First-principles data

Q: What does SOGGA11 give for In substituting for Hg in KHgC2N2I in Cmcm (1 in 6)?
A: The computed widest band gap in the vicinity of the Fermi level is 2.561 eV and the computed energy gap between occupied and unoccupied states is 0.000 eV.

Q: What does r2SCAN+rVV10 give for Li on the Zn site (site 1 of 2) in MgHgZn₂Te₄ in I4̄ (1-in-8 replacement)?
A: The computed widest band gap in the vicinity of the Fermi level is 1.456 eV and the computed energy gap between occupied and unoccupied states is 0.000 eV.

Task: estimate the rev-vdW-DF2 result for Se substituting for O (next to 1 Si) in Ba3SiO5 in I4/mcm (1 in 20).
Answer: computed widest band gap in the vicinity of the Fermi level 3.435 eV and computed energy gap between occupied and unoccupied states 3.435 eV

Task: estimate the BEEF-vdW result for the neutral Mg vacancy (site 2 of 2) in Mg₂GeO₄ (magnesium orthogermanate) in R3̄ (periodic cell with 42 atoms).
Answer: computed widest band gap in the vicinity of the Fermi level 3.361 eV and computed energy gap between occupied and unoccupied states 3.361 eV
Experiment gives Mg2GeO4 (spinel, Fd-3m) an optical gap of 5.1 eV (film, spectroscopic ellipsometry).

Q: What does LDA give for Ba3Sr4O7 in Immm?
A: The computed widest band gap in the vicinity of the Fermi level is 2.278 eV and the computed energy gap between occupied and unoccupied states is 2.278 eV.

Task: estimate the rev-vdW-DF2 result for BrCl (bromine(I) chloride) in Cmcm.
Answer: computed widest band gap in the vicinity of the Fermi level 1.635 eV and computed energy gap between occupied and unoccupied states 1.635 eV

Task: estimate the HSE06 result for ilmenite-type ZnGeO3 in R-3.
Answer: computed widest band gap in the vicinity of the Fermi level 4.365 eV and computed energy gap between occupied and unoccupied states 4.365 eV

Q: What does mBJ give for the neutral O vacancy (site 2 of 4) in Mg₂GeSi₂O₈ in C2/m (periodic cell with 26 atoms)?
A: The computed widest band gap in the vicinity of the Fermi level is 5.299 eV and the computed energy gap between occupied and unoccupied states is 5.299 eV.

Task: estimate the HSE06 result for the neutral Ga vacancy (next to 3 P and 1 S) in In₂Ga₃P₃S₃ in Pm (periodic cell with 33 atoms) (remark: doubtful).
Answer: computed widest band gap in the vicinity of the Fermi level 0.709 eV, net spin magnetization integrated over the cell 0.500 μ_B and largest atomic spin magnetic moment 0.144 μ_B

Task: estimate the revPBE0 result for P on the S site (5-fold site) in MnSbS₂Cl in Pnma (1-in-16 replacement) (remark: not the ground state).
Answer: computed widest band gap in the vicinity of the Fermi level 1.572 eV, computed energy gap between occupied and unoccupied states 0.819 eV, net spin magnetization integrated over the cell 39 μ_B and largest atomic spin magnetic moment 4.591 μ_B

Q: What does HSE06 give for the neutral Al vacancy in In₂AlP₃ in C222₁ (periodic cell with 24 atoms)?
A: The computed widest band gap in the vicinity of the Fermi level is 1.679 eV and the computed energy gap between occupied and unoccupied states is 0.000 eV.

Q: What does HSE06+D3(BJ) give for Cl on the S site in Sn₂TeS₆ in P3̄1m (1-in-18 replacement)?
A: The computed widest band gap in the vicinity of the Fermi level is 1.351 eV and the computed energy gap between occupied and unoccupied states is 0.000 eV.

Q: What does r2SCAN+rVV10 give for TlSnCl₃ (thallium trichlorostannate) in P1̄?
A: The computed widest band gap in the vicinity of the Fermi level is 2.994 eV and the computed energy gap between occupied and unoccupied states is 2.994 eV.

Q: What does v2-sregTM give for the neutral Pt vacancy in RbKPtTe₂ in Imm2 (periodic cell with 40 atoms)?
A: The computed widest band gap in the vicinity of the Fermi level is 0.724 eV and the computed energy gap between occupied and unoccupied states is 0.000 eV.

Task: estimate the HSE06+D3(BJ) result for AgPS4 in P-1.
Answer: computed widest band gap in the vicinity of the Fermi level 1.307 eV and computed energy gap between occupied and unoccupied states 1.307 eV

Q: What does HISS give for P on the vanadium site in tetragonal zircon bismuth vanadium tetraoxide in I4₁/amd (x_P = 12.5%)?
A: The computed widest band gap in the vicinity of the Fermi level is 4.615 eV and the computed energy gap between occupied and unoccupied states is 4.615 eV.

Q: What does DD-RSH-CAM give for WMoS₃Se in Imm2?
A: The computed widest band gap in the vicinity of the Fermi level is 1.242 eV and the computed energy gap between occupied and unoccupied states is 1.242 eV.

Q: What does HISS give for the neutral Se vacancy in TeSe₂ in C2 (periodic cell with 24 atoms)?
A: The computed widest band gap in the vicinity of the Fermi level is 1.037 eV and the computed energy gap between occupied and unoccupied states is 1.037 eV.

Q: What does HSE06 give for K on the Na site (site 1 of 2) in Na₂SrSnCl₆ in R3 (1-in-8 replacement)?
A: The computed widest band gap in the vicinity of the Fermi level is 4.662 eV and the computed energy gap between occupied and unoccupied states is 4.662 eV.

Q: What does B3LYP give for Mg₂CoH₅ (dimagnesium cobalt pentahydride) in P4/nmm?
A: The computed widest band gap in the vicinity of the Fermi level is 1.750 eV and the computed energy gap between occupied and unoccupied states is 1.750 eV.
Measurements on it find a band gap of 2.0 eV (empty Mg p-states to valence band edge, X-ray absorption and emission).

Q: What does HSE06 give for wolframite nickel tungsten oxide (remark: not the ground state)?
A: The computed widest band gap in the vicinity of the Fermi level is 3.439 eV, the computed energy gap between occupied and unoccupied states is 3.439 eV and the largest atomic spin magnetic moment is 1.731 μ_B.
Measurements on it find a band gap of 2.97 eV (wolframite) and an ordered moment of 2.25 μB (single crystal, for Ni, single-crystal neutron diffraction).

Task: estimate the evGW@r2SCAN result for Na₂Pd₃O₄ in Immm.
Answer: computed widest band gap in the vicinity of the Fermi level 2.079 eV and computed energy gap between occupied and unoccupied states 2.079 eV

Task: estimate the HSE06+D3(BJ) result for AuAlS2 in Ibam.
Answer: computed widest band gap in the vicinity of the Fermi level 2.076 eV and computed energy gap between occupied and unoccupied states 2.076 eV

Task: estimate the LAK result for neutral interstitial O in Ga₅AlN₃Sb₃ in Cm (periodic cell with 36 atoms).
Answer: computed widest band gap in the vicinity of the Fermi level 0.433 eV and computed energy gap between occupied and unoccupied states 0.433 eV